Crystal  Symmetry  System  Functional  Remark  Result  lab value
Mn2CoNi intermetallic  P4/mmm  (1 1 0) surface, 8.1 Å thick film  CHGNet 0.3.0 (machine-learned potential)  -  E_surf 1.20 J/m^2  -
In3GaAs4  R3m  Zn substituting for In (site 3 of 3), 8.33% Zn  DFT (r2SCAN)  -  lattice parameter a 4.211 Å; unit-cell parameter c 41.58 Å; average of the 4 shortest interatomic distances from the doping site 2.470 Å; change in average atomic volume -1.760 %  -
ZnSiO3  C2/m  -  MACE-MPA-0 (machine-learned potential)  -  mean atomic volume 9.7 Å³/atom  ZnSiO3 (C2/c): volume 11.05 Å³/atom (diffraction)
Th2SiGeO8  I-4m2  -  DFT-LDA  doubtful: it includes the strain energy of another functional's geometry  formation enthalpy -3.45 eV/atom  -
FeCoNi intermetallic  I4mm  (1 0 0) surface, 3.7 Å thick film  WC  -  work function 3.94 eV  -
Hf2PtS2Se4  P3m1  -  rev-vdW-DF2  -  lattice parameter a 3.685 Å; unit-cell parameter c 17.43 Å  -
Sr6AlGaN6 (strontium aluminum gallium nitride)  P-6  neutral nitrogen vacancy (next to 1 Ga), supercell size: 28 atoms  r2SCAN+rVV10  doubtful: the moment doesn't fit the electron count, so bands are partly filled on this k-mesh  M_tot per cell 0.778 Bohr magnetons; highest spin moment of any atom 0.028 Bohr magnetons  -
ordered Al0.5Ga1.5O3  Cm  -  DFT (PBE)  doubtful: it includes the strain energy of another functional's geometry  formation enthalpy -2.04 eV/atom  -
BaCuTeF  P4/nmm  -  MS2  -  calculated band-gap energy 0.84 eV  band gap 2.3 eV
ordered Hg0.5Zn0.5Te  P3m1  -  DFT (PBE)  -  lattice parameter a 4.524 Å; unit-cell parameter c 22.27 Å  -
Hf3CN2  P-3m1  nitrogen-site boron, 1/8 substitution  DFT (PBE)  doubtful: it includes the strain energy of another functional's geometry  substitution energy E_sub 2.27 eV  -
ordered Zr0.5Ti0.5Si2(1 1 0) surface  F222  8.6 Å thick film  DFT (PBEsol)  -  work function 4.10 eV  -